[HSE06 hybrid DFT] hexagonal La2O3 in P-3m1: calculated E_gap = 5.29 eV [experimental value: band gap 5.5 eV (optical edge)]
[r²SCANh] NaCa2BiTi4O12 in Pm, monoclinic: calculated E_gap = 3.79 eV
[r2SCAN meta-GGA] W2RhPt3 in Pmm2, orthorhombic: calculated E_gap = 0.00 eV
[r2SCAN meta-GGA] ScHf2Ir2PdBiSb2 in Imm2, orthorhombic: calculated E_gap = 1.00 eV
[HSE06 hybrid DFT] Rb10Pt9S14 in R3m, rhombohedral: calculated E_gap = 2.04 eV
[HSE06 hybrid DFT] CsGaAlTaO6 in I41/a, tetragonal: calculated E_gap = 5.18 eV
[vdW-DF-cx] NaSH (sodium bisulfide) in P4/nmm, tetragonal: calculated E_gap = 2.72 eV
[HSE06 hybrid DFT] Pb4MgSeS4 in P3m1: calculated E_gap = 1.36 eV
[r2SCAN meta-GGA] MgCu6Zn5 in P-3m1: calculated E_gap = 0.00 eV
[B3LYP] Bi2BeO4 in Fddd, orthorhombic: calculated E_gap = 3.07 eV
[r²SCAN+rVV10] NbW5B3 in Ima2: calculated E_gap = 0.00 eV
[HSE06 hybrid DFT] Be3CoSe4 in P-43m, cubic: calculated E_gap = 2.66 eV
[HSE06+D3] beta-cuprous iodide in P-3m1, trigonal: calculated E_gap = 2.96 eV [experimental value: CuI (F-43m): band gap 3.0 eV (approximate)]
[HSE06 hybrid DFT] BaB2N2F2 in P-3, trigonal: calculated E_gap = 5.72 eV
[r²SCAN+rVV10] Ag2MgSiTe4 in I-4: calculated E_gap = 1.33 eV
[DD-r²SCANH with spin-orbit coupling] Hf3GeO8 in I-42m, tetragonal: calculated E_gap = 7.23 eV
[r2SCAN meta-GGA] Mg3Ti4N7 in C2/m, monoclinic: calculated E_gap = 0.00 eV
[HSE06 hybrid DFT] Y2Sc4Si6O21 in P21/c: calculated E_gap = 6.72 eV
[HSE06 hybrid DFT] ordered Ge0.5Si0.5S2 in P-4m2, tetragonal: calculated E_gap = 2.47 eV
[r2SCAN meta-GGA] AlVO4 in P2/c: calculated E_gap = 1.79 eV
[DD-RSH-CAM with spin-orbit coupling] SrTa2Si4O14 in Amm2, orthorhombic: calculated E_gap = 8.34 eV
[r2SCAN meta-GGA] W2MoB6 in Cmcm, orthorhombic: calculated E_gap = 0.00 eV
[HSE06 hybrid DFT] MgTiN2 in I-42d, tetragonal: calculated E_gap = 3.31 eV
[HSE06 hybrid DFT] CaO2 (calcium dioxide) in C2/c, monoclinic: calculated E_gap = 5.32 eV
[r²SCAN+U] FeAl2(PO4)3 in R-3c: calculated E_gap = 1.72 eV
[HSE06 hybrid DFT] Li2WN2 in P63/mmc, hexagonal: calculated E_gap = 1.27 eV
[r2SCAN meta-GGA] TiNbO3 in R-3: calculated E_gap = 0.00 eV
[HSE06 hybrid DFT] K4Dy3BiSe8 in R-3m (remark: 4f levels left out): calculated E_gap = 3.03 eV
[HSE06 hybrid DFT] Mo4S7 in Pm, monoclinic: calculated E_gap = 0.06 eV
[HSE06 hybrid DFT] KMnHTe in Cmcm, orthorhombic: calculated E_gap = 2.18 eV
[DFT (PBEsol)] SrInSn4 in Cmmm, orthorhombic: calculated E_gap = 0.00 eV
[HSE06 hybrid DFT] BiIn2Te4 in I4/m, tetragonal: calculated E_gap = 0.95 eV